Calculated properties

compound  space group  case  method  remark  result  experiment
HgCd6Te7  R3m  -  RPBE  -  harmonic mean of the directional hole effective masses 0.129 m0  -
Al4MoTi  Amm2  -  PET-MAD-S 1.6 (machine-learned potential)  without LO-TO splitting  highest-frequency Γ mode without LO–TO splitting 369 cm⁻¹  -
ZrS2  Pca21  uniaxial strain ε = -0.75% along [100]  PET-OMAD-S (machine-learned potential)  -  energy relative to the unstrained structure 0.469 meV atom⁻¹; axial stress under uniaxial loading (tensile positive) -1.017 GPa  -
NiPdCoMn  Pmm2  -  DFT (r2SCAN)  -  net magnetization 1.7 Bohr magnetons per atom  -
Be5ZnO6  Cm  -  RPBE  -  CBM effective mass 0.56 m0  -
CoFe  P3m1  -  MACE-MPA-0 (machine-learned potential)  -  E_form 0.1 eV atom⁻¹  -
NbTaC2  P-6m2  -  DFT (r2SCAN)  -  near-Fermi-level density of states (DOS, window half-width ≈ 0.2 eV) 0.426 states/eV per atom; average band velocity magnitude at EF 6.301 10⁵ m/s  -
SnMgSeTe  Ima2  -  DFT (r2SCAN)  -  E_form -0.6 eV atom⁻¹  -
InBP2  P-4m2  -  DFT (LDA)  -  near-Fermi-level density of states (DOS, window half-width ≈ 0.2 eV) 0.083 states/eV per atom; Hill-averaged shear modulus GH 50.13 GPa; modulus of elasticity (Hill average) 129.7 GPa; C11 165.7 GPa; C12 65.17 GPa; C13 71.20 GPa  -
Al2Ga3InP6  P-4m2  under biaxial strain of -1% in the (110) plane  DFT (PBEsol)  doubtful  mean clamped-ion dielectric constant 9.967; isotropically averaged refractive index n(λ → ∞) 3.157  -
GeSi5N8  R-3m  external pressure of 3 GPa  DFT (PBE)  -  unit cell dimension a 5.542 Å; unit cell dimension c 13.64 Å; mass per unit volume 4.464 g cm⁻³; average nearest-neighbor distance 1.821 Å; shortest N–neighbor distance in the first coordination shell 1.781 Å; longest N–X distance (X = first-shell neighbor) 1.959 Å  -
Pt2CsS3  R-3m  -  DFT (r2SCAN)  -  E_form -0.8 eV atom⁻¹  -
Ni3Pd2PtFe2  Pmm2  -  DFT (LDA)  -  near-Fermi-level density of states (DOS, window half-width ≈ 0.2 eV) 0.862 states/eV per atom; spin polarization P close to the Fermi level -60.72 %; maximum site-projected spin moment 2.991 μB  -
TiZrSnS6  -  nanosheet  DFT (r2SCAN)  -  electron affinity 6.0 eV  -
PbGeO2  Cmc21  -  DFT (PBE)  -  CBM effective mass 0.35 m0  -
TiSn2Ba3O9  P4/mmm  under biaxial strain of -0.8% in the (100) plane  DFT (r2SCAN)  -  energy relative to the unstrained structure 2.111 meV atom⁻¹; half-trace of the in-plane stress tensor (compression negative) -2.788 GPa  -
PdCoSi  P-62m  antiferromagnetic order between adjacent (0001) planes  DFT (PBEsol)  -  near-Fermi-level density of states (DOS, window half-width ≈ 0.4 eV) 0.863 states/eV per atom; maximum site-projected spin moment 0.000 μB; energy difference ΔE relative to the calculation started from ferromagnetic (FM) order 5.59 meV per Co atom  -
In4Co3Au  P3m1  -  MACE-MPA-0 (machine-learned potential)  without LO-TO splitting  highest-frequency Γ mode without LO–TO splitting 201 cm⁻¹  -
GdAlO3  P3m1  -  DFT (LDA)  -  net magnetization 1.4 Bohr magnetons per atom  -
CrMo2NbN4  P2/m  -  PET-OMat-S (machine-learned potential)  -  lowest zone-centre optic mode frequency (negative when imaginary) -101.7 cm⁻¹  -
P5I2  R-3m  -  MACE-MPA-0 (machine-learned potential)  doubtful: it includes the strain energy of another functional's geometry  E_form 0.3 eV atom⁻¹  -
Pb2HfSnO6  Pmm2  -  PBE+U  -  CBM effective mass 0.42 m0  -
MoWS2Se2  Cm  +2.4% [010]/[001] shear strain  PBE0@PBE  -  calculated lowest direct bandgap 2.535 eV  MoWS2Se2 (alloy, P63/mmc): optical gap = 1.74 eV (nanostructure, UV-Vis absorbance)
GaInAl2O6  P-6m2  lattice fixed to that of Sc2InGaO6  DFT (PBEsol)  -  harmonic mean of the directional hole effective masses 1.657 m0  -
TiTa2NbAl12  Pmmm  +2.25% shear strain between [010] and [001]  DFT (LDA)  -  calculated bandgap energy 0.0 eV  -
Fe2MnSi  R-3m  under biaxial strain of +1.5% in the (11-20) plane  DFT (PBE)  doubtful  net magnetization 0.0 Bohr magnetons per atom  unstrained Fe2MnSi (Fm-3m): saturation moment per atom = 0.525 μB (magnetization)
PbCa2P2  P-4m2  -  DFT (PBE)  -  E_form -0.7 eV atom⁻¹  -
Ni13Y3B2  P6/mmm  (0001)-plane biaxial strain: +1.5%, cell clamped out of plane  DFT (PBEsol)  -  near-Fermi-level density of states (DOS, window half-width ≈ 0.4 eV) 0.811 states/eV per atom; spin polarization P close to the Fermi level -13.16 %; maximum site-projected spin moment 0.215 μB; energy relative to the unstrained structure 6.393 meV atom⁻¹; half-trace of the in-plane stress tensor (compression negative) 5.393 GPa  -
Hf2ZrPb3O9  Pmm2  lattice fixed to that of Pb3ZrTi2O9  DFT (PBEsol)  -  calculated lowest direct bandgap 2.605 eV  -
AlGaIn2S6  Cm  -  MACE-MPA-0 (machine-learned potential)  -  atomic volume 22 Å³ per atom  -
Na2Rb3Br5  I4/mmm  -  RPBE  -  atomic volume 41 Å³ per atom  -
rock-salt LaTe  Fm-3m  -  vdW-DF-cx  -  near-Fermi-level density of states (DOS, window half-width ≈ 0.2 eV) 0.659 states/eV per atom; average band velocity magnitude at EF 6.960 10⁵ m/s  -